Computed values

[HSE] Mg4S2SeTe (Pm): computed bandgap = 2.88 eV
[optB86b-vdW] NaLiH6PtO6 (P3): conduction-band effective mass = 1.32 m0
[r²SCAN] Sc2Co3Ga (R-3m), -1% uniaxial strain along [1-100]: average transverse strain = 0.297 %
[GGA-PBEsol] V2AuC (R-3m) (remark: without LO-TO splitting): highest-frequency Γ mode without LO–TO splitting = 731 1/cm
[SevenNet-l3i5 (machine-learned potential)] CrS2 (Pa-3): mean atomic volume = 15.7 Å^3/atom
[PET-MAD-S 1.6 (machine-learned potential)] Cs3KRb2Au3F3 (Cm): bulk modulus K = 17 GPa
[GGA-PBEsol] In2Al3N5 (R-3m): computed bandgap = 2.24 eV
[r2SCAN+D3(BJ)] Hf3SSe4Te (P3m1), ε_[11-20] = -1%, uniaxial: average transverse strain = 0.189 %
[GGA-PBEsol] PdAuIn2 (P-3m1), +3% biaxial strain in the (0001) plane, other dimensions held: near-Fermi-level density of states (DOS, window half-width ≈ 0.2 eV) = 0.420 states/eV per atom, mean carrier speed at the Fermi energy = 9.231 10⁵ m/s, total energy per atom referenced to zero strain = 21.59 meV/atom, direction-averaged in-plane stress σip (positive for tension) = 5.058 GPa
[DFT-LDA] cubic TiS2 (Fd-3m), shear strain of +6.75% between the [110] and [001] directions: total energy per atom referenced to zero strain = 10.97 meV/atom, τ_shear = 2.880 GPa
[WC] A15 Ta3Au (Pm-3n): near-Fermi-level density of states (DOS, window half-width ≈ 0.2 eV) = 1.474 states/eV per atom
[DFT-LDA] CdSc2O4 (P-42m): frequency of the lowest Γ-point optical mode (negative values denote imaginary frequencies) = 102.9 1/cm
[PET-OMAD-S (machine-learned potential)] SrTiN2 (R-3m): frequency of the lowest Γ-point optical mode (negative values denote imaginary frequencies) = -103.1 1/cm
[r2SCAN+rVV10] LiZnAs (R-3m) (remark: without LO-TO splitting): highest-frequency Γ mode without LO–TO splitting = 353 1/cm
[r²SCAN] ZrTa3Cr8 (P-4m2): near-Fermi-level density of states (DOS, window half-width ≈ 0.4 eV) = 0.807 states/eV per atom
[HSE] SrWO4 (Cmc21): computed bandgap = 3.61 eV
[PET-OMAD-S (machine-learned potential)] BaCa3Zn4Ge4 (C2/m), uniaxial [001] strain of -2.4%, laterally clamped: frequency of the lowest Γ-point optical mode (negative values denote imaginary frequencies) = 49.07 1/cm
[revM06] Li2TiO3 (Imm2): computed bandgap = 6.17 eV
[HSE] Ru2AlSi (Fm-3m), +1% uniaxial strain along [110]: frequency of the lowest Γ-point optical mode (negative values denote imaginary frequencies) = 211.1 1/cm
[GGA-PBEsol] Ba3Lu2O6 (I4/mmm): harmonic average of the effective mass of holes over crystal directions = 1.698 m0, GH = 41.13 GPa, Young's modulus E in the Hill approximation = 108.1 GPa, elastic constant C11 = 145.6 GPa, elastic constant C12 = 96.23 GPa
[optPBE-vdW] tetragonal perovskite BaPbO3 (remark: doubtful: the gap is so narrow that the bands may be crossed or inverted): computed bandgap = 0.03 eV
[PET-OMAD-S (machine-learned potential)] In4N2PAs (I-4), +1.5% biaxial strain parallel to (001): mean atomic volume = 20.6 Å^3/atom
[r2SCAN+rVV10] bct Si (I4/mmm), under 2 GPa pressure: computed bandgap = 0.26 eV [experiment: Si (diamond cubic, Fd-3m) at ambient pressure: band gap 1.17 eV (0 K, literature experimental gap versus temperature)]
[PET-OMat-S (machine-learned potential)] NiCu2Sn4 (C2/m), ε_[001] = +2%, uniaxial (remark: without LO-TO splitting): highest-frequency Γ mode without LO–TO splitting = 213 1/cm
[mTASK] Sn3SeS5 (P3m1), +0.75% biaxial strain in the (0001) plane: computed Eg^dir = 2.266 eV
[TASK] PbCd4S3Se2 (C2/m): computed bandgap = 1.19 eV
[HSE] L12 CrPt3, +0.75% biaxial strain parallel to (001): near-Fermi-level density of states (DOS, window half-width ≈ 0.2 eV) = 0.795 states/eV per atom, spin polarisation of the electronic states near the Fermi level = 34.60 %, largest local magnetic moment (spin contribution) = 3.460 μB, total energy per atom referenced to zero strain = -2.902 meV/atom, direction-averaged in-plane stress σip (positive for tension) = 0.197 GPa [experiment: unstrained CrPt3 (Pm-3m): ordered moment 2.22 μB (for Cr, 300 K, ordered alloy)]
[r2SCAN+D4] LaLuAg2Cu2Zn6 (Imm2): near-Fermi-level density of states (DOS, window half-width ≈ 0.4 eV) = 0.441 states/eV per atom, ΔE_mix vs. P-6m2 LaAgCuZn3 and P-6m2 LuAgCuZn3 = 8.475 meV/atom
[GGA-PBEsol] Sr7MgSi4 (P-43m) (remark: doubtful: the cell and its end members may not have kept one structure): ΔE_mix vs. Fm-3m Mg2Si and Fm-3m Sr2Si = 36.70 meV/atom
[HSE] Mg2VN3 (C2/c): computed bandgap = 1.39 eV
[r²SCAN] Ti2CoAl (F-43m) (remark: doubtful): computed bandgap = 0.00 eV
[GGA-PBEsol] W5Nb3 (Pm): mean atomic volume = 16.6 Å^3/atom